Computed values

[r2SCAN] ZrMo2O8 (C2/c), (22-1) surface plane (remark: perhaps lowered by a distortion): specific surface energy = 0.6 J m-2
[r2SCAN+U] TiGeMoO6 (Pc): density = 5.52 g/cm3, formation energy ΔEcp relative to the most competing phases = 31 meV/atom
[r2SCAN+U] Fe8Ti3O16 (P2/m) (remark: the magnetic order is undecided): largest site-resolved magnetic moment = 3.86 μB, saturation magnetization = 0.76 T, lowest energy among non-FM spin configurations, referenced to FM = -26 meV per magnetic atom
[r2SCAN+U] CuCrO4 (Cmcm): average volume per atom = 12 Å3/atom
[HSE06] TlLaTe2 (Fm-3m): computed lowest direct bandgap = 1.40 eV
[r2SCAN] Zr4MoC5 (R-3m): net magnetic moment μ = 0.0 μB per atom
[r2SCAN] Ga4Ru3O12 (P2_1/c): density = 6.74 g/cm3, cohesive energy Ec = 5.01 eV/atom, DOS at EF = 0.197 per eV per atom
[r2SCAN+rVV10] NaTlBr4 (P2_12_12_1): formation energy ΔEcp relative to the most competing phases = 15 meV/atom
[r2SCAN+rVV10] ZrMnP2S (I4/mmm): average volume per atom = 17 Å3/atom
[r2SCAN] Fe2P (P-62m): average volume per atom = 11 Å3/atom; vs measured: volume 10.77 Å³/atom (diffraction)
[r2SCAN] ZrNbAl (I4_1md): net magnetic moment μ = 0.0 μB per atom
[r2SCAN+U] CaMn(PO4)2 (C2/m), (11-2) surface plane: specific surface energy = 0.8 J m-2
[r2SCAN+rVV10] Mo5NiP2 (C2): average volume per atom = 14 Å3/atom
[HSE06] AlOsO4 (I4_1md): computed bandgap energy = 1.4 eV
[r2SCAN+rVV10] La3MoAs5 (P2_1/c): largest site-resolved magnetic moment = 1.08 μB, saturation magnetization = 0.00 T, abs(P(EF)) = 0.00 %, lowest energy among non-FM spin configurations, referenced to FM = -5 meV per magnetic atom
[r2SCAN+rVV10] CrTa18Nb4WS16 (Pm) (remark: the magnetic order is undecided): largest site-resolved magnetic moment = 2.20 μB, saturation magnetization = 0.03 T, abs(P(EF)) = 74 %, lowest energy among non-FM spin configurations, referenced to FM = 0.0 meV per magnetic atom